Simulation summary

## ThPtGe (P-6m2, hexagonal)
DFT-PBEsol results
ΔHf: -1.10 eV atom⁻¹

## B1 AgBr
optB86b-vdW results
ΔHf: -0.30 eV atom⁻¹
expt.: formation enthalpy = -99.5 kJ/mol (cubic, 293 K)

## 2H-LiTaSe2
DFT-r2SCAN results
ΔHf: -1.15 eV atom⁻¹

## Li2MgIn3 (Pmma, orthorhombic)
DFT-r2SCAN results
ΔHf: -0.28 eV atom⁻¹

## HgF2 (P4_2/mnm, tetragonal)
DFT-PBE results
ΔHf: -1.41 eV atom⁻¹
expt.: HgF2 (Fm-3m): formation enthalpy = -400 kJ/mol, or -1.38 eV/atom (298 K)

## GaICl4 (C2/c, monoclinic)
r2SCAN+D4 results
ΔHf: -0.96 eV atom⁻¹

## Mg2NiPtSb2 (P-4m2, tetragonal)
r2SCAN+rVV10 results
ΔHf: -0.60 eV atom⁻¹

## La2SnTe (R-3m)
DFT-PBE results
ΔHf: -1.20 eV atom⁻¹

## Na2BaP2 (I4/mmm, tetragonal)
r2SCAN+rVV10 results
ΔHf: -0.79 eV atom⁻¹

## Li2MoO4·H2O (P21)
DFT-PBEsol results
ΔHf: -1.85 eV atom⁻¹

## NaAgMgTe2 (Pmc2_1, orthorhombic)
r2SCAN+rVV10 results
ΔHf: -0.74 eV atom⁻¹

## InGaSbSe2 (R-3m)
r2SCAN+rVV10 results
ΔHf: -0.48 eV atom⁻¹

## CaMg2NiIn2 (Cmcm, orthorhombic)
DFT-r2SCAN results
ΔHf: -0.28 eV atom⁻¹

## NaI2F (P-6m2)
DFT-r2SCAN results
ΔHf: -1.26 eV atom⁻¹

## BaCdO2 (R-3m, rhombohedral)
r2SCAN+rVV10 results
ΔHf: -1.89 eV atom⁻¹

## LiMg3InAl (P4mm)
DFT-r2SCAN results
ΔHf: -0.07 eV atom⁻¹

## LaNi2Al3 (Cmcm, orthorhombic)
DFT-r2SCAN results
ΔHf: -0.65 eV atom⁻¹

## SbS3F5 (C2, monoclinic)
r2SCAN+D4 results
ΔHf: -1.56 eV atom⁻¹

## NbO(PO4) (C2/c)
DFT-r2SCAN results
ΔHf: -2.67 eV atom⁻¹

## Sr(N3)2 (Fddd, orthorhombic)
DFT-r2SCAN results
ΔHf: -0.23 eV atom⁻¹
expt.: formation enthalpy = 7.193 kJ/mol (thermochemical measurement)

## Lu(BF4)F2 (Pca21)
DFT-r2SCAN results
ΔHf: -3.73 eV atom⁻¹

## post-perovskite NaZnF3 (Cmcm, orthorhombic)
DFT-r2SCAN results
ΔHf: -2.76 eV atom⁻¹
expt.: NaZnF3 (Pnma): formation enthalpy = -1344 kJ/mol (powder, 298 K, solution calorimetry in nitric acid)

## Zr4RuOs3 (I4/mmm, tetragonal)
DFT-r2SCAN results
ΔHf: -0.65 eV atom⁻¹

## WMoO4 (P21)
DFT-r2SCAN results
ΔHf: -2.12 eV atom⁻¹